DFT results

Formula, Symmetry, Method, Result, experiment
tetragonal Au₂LaGe₂, I4/mmm, DFT-PBEsol, unit cell dimension a 4.419 Å; unit-cell parameter c 10.440 Å, "a = 4.422, c = 10.45 Å (ThCr2Si2-type tetragonal, 300 K, powder XRD)"
Heusler AlHfPd₂, Fm-3m, DFT-r2SCAN, unit cell dimension a 6.390 Å, "a = 6.373 Å (polycrystal, powder X-ray diffraction)"
Cr2N, P-31m, AM05, unit cell dimension a 4.716 Å; unit-cell parameter c 4.347 Å, "a = 4.8, c = 4.472 Å (N sites partially disordered)"
B2 GaNi, Pm-3m, LAK, unit cell dimension a 2.923 Å, a = 2.88 Å (CsCl type)
wurtzite beryllia, -, DFT-HSE06, unit cell dimension a 2.690 Å; unit-cell parameter c 4.368 Å, a = 2.698 Å
ScAu2, I4/mmm, DFT-HSE06, unit cell dimension a 3.529 Å; unit-cell parameter c 8.829 Å, "a = 3.508, c = 8.725 Å (MoSi2 type)"
Li4GeS4, Pnma, r2SCAN+D4, unit cell dimension a 13.994 Å; unit-cell edge length b 7.707 Å; unit-cell parameter c 6.137 Å, "a = 14.034, b = 7.755, c = 6.15 Å (diffraction, on the paper's own axes)"
magnesiochromite (magnesium chromite), -, PBE0, unit cell dimension a 8.323 Å, "a = 8.32 Å (H1_1 (spinel type), diffraction)"
orthorhombic V₄Ag₁₁KO₁₆, Pbca, HSEsol, unit cell dimension a 10.325 Å; unit-cell edge length b 16.640 Å; unit-cell parameter c 10.562 Å, -
C49 zirconium disilicide, -, r2SCANh, unit cell dimension a 3.689 Å; unit-cell edge length b 14.813 Å; unit-cell parameter c 3.655 Å, "a = 3.698, b = 14.761, c = 3.665 Å (X-ray powder diffraction, on the paper's own axes)"
ZrSiS, P4/nmm, LAK, unit cell dimension a 3.573 Å; unit-cell parameter c 8.263 Å, "a = 3.55, c = 8.07 Å (diffraction)"
Ba4Au3Ge20, Pm-3n, r2SCAN+D4, unit cell dimension a 10.801 Å, "a = 10.797 Å (clathrate type I, 298 K)"